First-principles data

crystal & space group & case & method & remark & result & experiment \\
\hline
NbPtP2F2 & P3m1, #156 & at 1.5 GPa & r2SCAN+rVV10 & - & near-Fermi-level density of states (DOS, window half-width ≈ 0.2 eV) 0.486 states/eV per atom & - \\
TaVO4 & Cmmm & - & PBEsol & not the ground state & crystallographic density D_x 7.590 g/cm3; mean NN distance 1.980 Å; a-axis lattice constant 6.510 Å; lattice parameter b 6.604 Å; c lattice constant 3.012 Å; mean distance d_avg of the 6 nearest atoms from the Ta site 1.986 Å & - \\
lonsdaleite germanium & - & +0.5% uniaxial strain along [11-20] & PET-MAD-S 1.6 (machine-learned potential) & without LO-TO splitting & maximum zone-center phonon frequency (no LO-TO splitting) 290 cm⁻¹ & unstrained Ge (4-layer polytype, P63/mmc): highest zone-centre phonon 299 cm⁻¹ (powder, Raman) \\
Ba4BiAs & Cmcm, #63 & +0.75% biaxial strain in the (100) plane & PBE & - & volume per atom 43 Å3/atom & - \\
WTeO6 & P4/mmm, #123 & - & r²SCAN & doubtful & near-Fermi-level density of states (DOS, window half-width ≈ 0.2 eV) 0.034 states/eV per atom & - \\
BaSrCuO3 & Imm2, #44 & -2% biaxial strain in the (001) plane & SevenNet-0+D3(BJ) (machine-learned potential) & - & volume per atom 15 Å3/atom & - \\
silver bismuth sulphide (AgBiS2) & R-3m, #166 & +2.4% uniaxial strain along [11-20] & PBEsol & - & theoretical VBM–CBM gap 0.2 eV & unstrained AgBiS2 (alloy, Fm-3m): band gap 0.98 eV (295 K, UV-Vis-NIR absorption) \\
MgSnO2 & P4mm & - & MACE-MPA-0 (machine-learned potential) & doubtful: it includes the strain energy of another functional's geometry & enthalpy of formation -1.9 eV/atom & - \\
ordered In2S1.5Te1.5 & Cm, #8 & - & PBE+D3(BJ) & - & minimum first-shell distance around S 2.472 Å; first-shell S bond distance (max.) 2.714 Å & - \\
HgCd2SeTe2 & I-4m2, #119 & - & PBEsol+D3(BJ) & - & bulk modulus 52 GPa & - \\
ZrTa2MoSi8 & C222, #21 & - & PBE & - & near-Fermi-level density of states (DOS, window half-width ≈ 0.4 eV) 0.370 states/eV per atom & - \\
4H-ZnS & P63mc & -3% biaxial strain in the (0001) plane & Stillinger-Weber (force field) & - & volume per atom 19 Å3/atom & unstrained ZnS (4-layer polytype, P63mc): volume 19.81 Å³/atom (diffraction) \\
CrSi2-type tantalum digermanide & - & - & LDA & - & near-Fermi-level density of states (DOS, window half-width ≈ 0.2 eV) 0.379 states/eV per atom & - \\
zinc germanium dinitride (ZnGeN2) & R3m, #160 & - & PET-OMat-S (machine-learned potential) & - & volume per atom 12 Å3/atom & ZnGeN2 (Pna21): volume 11.40 Å³/atom (diffraction) \\
ordered MoSe1.5Te0.5 & Imm2, #44 & +3% biaxial strain in the (010) plane & rev-vdW-DF2 & - & theoretical VBM–CBM gap 0.4 eV & MoSe1.5Te0.5 (alloy, P63/mmc): optical gap 1.42 eV (1 layer, photoluminescence peak) \\
Au2O3Cl & R-3m & - & SevenNet-0 (machine-learned potential) & - & frequency of the lowest Γ-point optical mode (negative values denote imaginary frequencies) 49.18 cm⁻¹ & - \\